DFT results

r2SCAN predicts that Ca2MgNi2 (No. 71) has a volume of 20.9 Å³/atom.

MACE-MPA-0+D3(BJ) (machine-learned potential) predicts that ZrTiPt2Si2 (No. 115) ((100) biaxial strain, ε = -1.6%) has a volume of 17.3 Å³/atom.

MACE-MPA-0 (machine-learned potential) predicts that Cs2Ge2O3 (No. 166) has a shear modulus (Hill average) of 17.65 GPa, a Young's modulus (Hill average) of 42.64 GPa, an elastic constant C11 of 85.31 GPa, an elastic constant C12 of 19.42 GPa, an elastic constant C13 of 5.80 GPa and an elastic constant C33 of 26.08 GPa.

r2SCAN gives SnO2 (Pbca) (+1.5% biaxial strain in the (001) plane, other dimensions held) a theoretical smallest direct gap of 1.222 eV. When unstrained SnO2 (rutile, P42/mnm) is measured, the band gap is 3.8 eV (powder, UV-vis-NIR diffuse reflectance).

r2SCAN gives AgCuHgSnS4 (No. 82) ((100) biaxial strain, ε = +0.5%) a lattice constant c of 11.20 Å, a density of 5.588 g/cm³, a mean distance to the nearest neighbour of 2.380 Å, a shortest distance from Sn to its first shell of neighbours of 2.440 Å, a longest distance from Sn to its first shell of neighbours of 2.441 Å and a strain normal to the (100) plane of -0.714 %.

PBEsol gives SrSnBr6 (Fm-3m) (remark: doubtful) a hole mass (harmonic mean over directions) of 1.609 m_e.

HSEsol predicts that ZnTe (No. 216) ([001]–[110] shear strain: +2.25%) has a theoretical band gap of 2.02 eV. In experiments on unstrained ZnTe (sphalerite, F-43m), the band gap is 2.2 eV.

r2SCAN+SOC gives V2GaC (No. 194) (under uniaxial strain of +1.2% in the [11-20] direction) a theoretical band gap of 0.00 eV.

r2SCAN gives TeO3 (R-3c) (+1.6% uniaxial strain along [0001], other dimensions held) a mean distance to the nearest neighbour of 1.920 Å, a shortest distance from Te to its first shell of neighbours of 1.920 Å and a longest distance from Te to its first shell of neighbours of 1.920 Å.

PBEsol predicts that ordered Ta0.25Nb0.75N (No. 35) has a lowest optical phonon at the zone centre (negative if imaginary) of 208.4 cm⁻¹.

PBEsol+D3 predicts that CuInTe2 (Cm) has a density of states within about 0.4 eV of the Fermi level of 0.169 states/eV per atom.

TASK gives Cu2Zn4AlSi (No. 187) (in the Pt2Zn4AlSi lattice) a density of states within about 0.2 eV of the Fermi level of 0.257 states/eV per atom.

PBEsol gives NaLi3Cl3Br (No. 221) a mean electronic relative permittivity of 3.021, a long-wavelength refractive index (mean over directions) of 1.738 and a birefringence (extraordinary less ordinary index) of 0.000.

r2SCAN predicts that TaIrCoAl (No. 160) has a volume of 14.3 Å³/atom.

PBEsol predicts that Nb3Co2Cu (No. 164) (under uniaxial strain of -1% in the [11-20] direction) has a theoretical band gap of 0.00 eV.

HISS+SOC gives Cd2Y (No. 227) a theoretical band gap of 0.00 eV.

r2SCAN predicts that CaCu2GaSi (No. 107) has a formation energy of -0.38 eV/atom.

HISS gives Cs2AgIrCl6 (No. 164) a theoretical band gap of 4.20 eV.

r2SCAN+SOC gives Ca3Cd2Al (No. 123) a volume of 27.0 Å³/atom.

revM06 predicts that CsLaTl2I6 (R3) (remark: doubtful: it relaxed to a cell whose proportions differ from the given one's by over 8%) has a theoretical smallest direct gap of 5.658 eV.

LDA gives ZnTiN2 (No. 122) ((001) biaxial strain, ε = +4.5%) a theoretical smallest direct gap of 2.348 eV.

HSE12s gives WBiO4 (No. 30) a theoretical band gap of 0.00 eV.

MACE-MPA-0 (machine-learned potential) gives Na2ScO6Cl (No. 148) a bulk modulus of 111 GPa.

PBEsol predicts that YTlGeBr6 (P312) (remark: without LO-TO splitting) has a highest zone-center phonon frequency of 199 cm-1.